DFT results

[optB88-vdW] SnPb3F4Br4 (Cm), uniaxial strain ∥ [010]: +1.6%, transverse dimensions constant (remark: doubtful: the cells may differ in a second way, such as a distortion that only some of them made, so their differences needn't come from the stated change): energy relative to the unstrained cell = 1.107 meV/atom, uniaxial stress, positive in tension = 0.851 GPa
[GGA-PBEsol] InGaAl2N4 (Cm): volume = 11.8 Å³/atom
[r²SCAN+D3(BJ)] Be2SeTe (I-42d) (remark: doubtful): mean electron effective mass = 0.34 m_e
[r²SCAN] ScGaAl (P4/nmm): density of states within about 0.2 eV of the Fermi level = 0.611 states/eV per atom, Drude plasma energy (mean over directions) = 4.229 eV, Drude plasma energy (along c) = 3.285 eV, resistivity times mean free path, ρλ (mean over directions) = 13.02 10⁻¹⁶ Ω m², resistivity times mean free path, ρλ (in the basal plane) = 11.21 10⁻¹⁶ Ω m², resistivity times mean free path, ρλ (along c) = 19.20 10⁻¹⁶ Ω m²
[BLYP] Ir2Ag5 (C2/m): volume = 17.9 Å³/atom
[GGA-PBEsol] Tl2Ga2S2TeSe (Pm): lowest optical phonon at the zone centre (negative if imaginary) = 34.70 cm⁻¹
[r²SCAN] KNa2Au3P2 (R-3m), sheared by +3% between the [1-100] and [0001] axes: energy relative to the unstrained cell = 1.119 meV/atom, shear stress = 0.515 GPa
[GGA-PBEsol] Hg4SeTe3 (Pm): calculated band gap = 0.00 eV
[r²SCAN-L] ZrPtGe (F-43m): formation energy = -1.00 eV/atom
[LDA] CuNi5B6 (Cm) (remark: doubtful: it includes the strain energy of another functional's geometry): formation energy = -0.03 eV/atom
[HSE] CdHfO3 (R3c): volume = 12.8 Å³/atom
[r²SCAN+rVV10] Ag2ZnSiO4 (I-42m): formation energy = -1.60 eV/atom
[r²SCAN] SrAs2Se4 (P1): formation energy = -0.72 eV/atom
[GGA-PBEsol] Rb4AuHCl2 (P2/m): elastic Debye temperature = 141.1 K
[r²SCAN] InAl3P3As (Pm): volume = 22.3 Å³/atom
[vdW-DF2] SrSnWO6 (P312): shear modulus (Hill average) = 39.58 GPa, Young's modulus (Hill average) = 102.9 GPa, elastic constant C11 = 193.3 GPa, elastic constant C12 = 98.94 GPa, elastic constant C13 = 47.52 GPa
[optPBE-vdW] KBaAs (P6_3/mmc): mean electron effective mass = 0.19 m_e
[rVV10] CdHg3O4 (Pm), (010)-plane biaxial strain: +2%: energy relative to the unstrained cell = 4.503 meV/atom, mean in-plane stress, positive in tension = 2.078 GPa
[HISS] Ga3AlN2Sb2 (Cmm2): density of states within about 0.4 eV of the Fermi level = 0.181 states/eV per atom
[rev-vdW-DF2] Al2S2Se (Immm): formation energy = -1.01 eV/atom
[MACE-MPA-0 (machine-learned potential)] AuAlSe2 (I-42d): formation energy = -0.48 eV/atom
[HISS] Cu2ZnPbSe4 (I-4), at 2 GPa (remark: doubtful): calculated band gap = 0.59 eV
[HSE] AuNbF6 (Fm-3m): formation energy = -2.55 eV/atom
[GGA-PBEsol] CuAl2-type AgIn2, (110)-plane biaxial strain: -3%: volume = 21.3 Å³/atom; vs measured: unstrained AgIn2 (I4/mcm): volume = 22.17 Å³/atom (diffraction)